Calculated properties

Formula; Space group; Case; Method; Remark; Result; measured
BaNiGe2; Cmcm, no. 63; -; HISS; -; V/N 21.4 Å^3/atom; -
MoP2; Cmc2_1, no. 36; -; r²SCAN; -; "lattice constant a 3.162 Å; unit cell dimension b 11.20 Å; lattice parameter c 5.002 Å; volumetric mass density 5.923 g/cc; average nearest-neighbour interatomic distance 2.267 Å; shortest Mo nearest-neighbour distance 2.481 Å"; a = 3.145, b = 11.184, c = 4.984 Å (X-ray powder diffraction, on the paper's own axes)
Zn3SiO2F6; P-3m1, no. 164; -; r2SCAN+D3(BJ); -; electron effective mass m* 0.50 m_0; -
In5GaP2As4; P4mm; -; WC; -; density of states within about 0.4 eV of the Fermi energy 0.486 states/eV per atom; -
C18H10S4; P-1; -; LMBJ; -; theoretical electronic band gap 1.28 eV; -
GaBiO4; Cmmm; -; MACE-MPA-0 (machine-learned potential); -; frequency of the lowest Γ-point optical mode (negative values denote imaginary frequencies) 116.2 cm-1; -
Zr2IrNi3Si4; P-4m2, no. 115; +0.5% (001) biaxial strain; rVV10; -; density of states within about 0.2 eV of the Fermi energy 0.400 states/eV per atom; -
ZnAl4Sb4Te; R3m, no. 160; -; r²SCAN; doubtful: it includes the strain energy of another functional's geometry; E_form -0.31 eV per atom; -
MgBeMn2Te4; R3m; -; r²SCAN; not the ground state; "reciprocal of the direction-averaged inverse hole effective mass 0.369 m_0; Voigt–Reuss–Hill shear modulus 15.02 GPa; VRH Young's modulus 40.37 GPa; elastic stiffness c11 62.91 GPa; elastic stiffness c12 30.50 GPa; elastic stiffness c13 30.49 GPa"; -
GdSc2ZnN; P4/mmm; at 7.5 GPa; GGA-PBEsol; -; "density of states within about 0.2 eV of the Fermi energy 0.739 states/eV per atom; spin polarization near EF -21.82 %; largest on-site spin moment 6.918 Bohr magnetons"; -
Bi12HfO20; I23, no. 197; +2.4% (001) biaxial strain; GGA-PBEsol; -; V/N 16.6 Å^3/atom; -
Hf2MoC2N; Imm2, no. 44; -; r²SCAN; -; E_form -1.00 eV per atom; -
CrP2; P6_3/mmc, no. 194; -; r²SCAN; -; E_form -0.27 eV per atom; -
TaV2Rh3Ni6; C2/m, no. 12; +3% (100) biaxial strain; HSE; -; "density of states within about 0.4 eV of the Fermi energy 0.495 states/eV per atom; strain energy 30.56 meV per atom; average in-plane stress (tensile positive) 12.77 GPa"; -
Y2CoNi4Sn3; P-4m2, no. 115; -; optB88-vdW; -; "density of states within about 0.2 eV of the Fermi energy 0.927 states/eV per atom; spin polarization near EF -24.11 %; largest on-site spin moment 1.499 Bohr magnetons"; -
double perovskite Cs2NaYbCl6; -; -; mBEEF; -; electron effective mass m* 1.55 m_0; -
MoPd3; R-3m, no. 166; -; r²SCAN; -; theoretical electronic band gap 0.00 eV; -
Pt2ZnGe2; P-3m1, no. 164; -; r2SCAN+D3(BJ); -; V/N 16.5 Å^3/atom; -
Ga6AlPSb6; Imm2; -3% biaxial strain in the (001) plane; HSE; -; theoretical electronic band gap 0.86 eV; -
TaPt; Pm-3m, no. 221; -; DFT-LDA; without LO-TO splitting; highest phonon wavenumber at q = 0 (without LO–TO splitting) 44 cm-1; -
V4Pd5Pt3; C2; +4.5% biaxial strain in the (001) plane, other dimensions held; OFR2; -; theoretical electronic band gap 0.00 eV; -
Na2SiMoN4; I-4; on the lattice of Na2GeMoN4; r²SCAN; -; "Voigt–Reuss–Hill shear modulus 49.11 GPa; VRH Young's modulus 119.1 GPa; elastic stiffness c11 137.8 GPa; elastic stiffness c12 14.25 GPa; elastic stiffness c13 51.40 GPa"; -
C16Co2F24Se8; P-1, no. 2; in the unit cell of C16Co2F24S8; PBEsol+SOC; -; theoretical minimum direct band gap 0.209 eV; -
RuCoNi; P3m1; -; GGA-PBEsol; -; "density of states within about 0.2 eV of the Fermi energy 1.183 states/eV per atom; spin polarization near EF -35.80 %; largest on-site spin moment 1.833 Bohr magnetons"; -
ordered LaPdAl0.5In0.5Ga2; Pmm2, no. 25; -; MACE-MPA-0 (machine-learned potential); -; E_form -0.72 eV per atom; -
MnGeSe4; C2/m, no. 12; AFM stacking of FM (010) layers; r2SCAN+rVV10; -; V/N 22.0 Å^3/atom; -
LaCdGeI; R-3m, no. 166; -; PET-OMat-S+D3(BJ) (machine-learned potential); -; "elastic stiffness c44 3.66 GPa; Poisson's ratio from the Hill-averaged bulk and shear moduli 0.324"; -
HgSb2SeSCl2; Cm, no. 8; -1% (100) biaxial strain; GGA-PBEsol; -; V/N 26.4 Å^3/atom; -
zircon ScVO4; -; -3% (110) biaxial strain; MACE-MPA-0 (machine-learned potential); -; V/N 11.9 Å^3/atom; unstrained ScVO4 (I41/amd): volume = 11.79 Å³/atom (296 K, diffraction)
GeSe; P63/mmc; at 0.5 GPa; PET-OMat-S (machine-learned potential); -; V/N 23.1 Å^3/atom; GeSe (Pnma) at ambient pressure: volume = 22.57 Å³/atom (diffraction)
Sc6AlSn; P4/mmm, no. 123; -; HSE; -; theoretical electronic band gap 0.00 eV; -
U3RuRh2Sn3; P-6, no. 174; +0.5% (0001) biaxial strain; r²SCAN; -; magnetic moment 0.71 μB per atom; -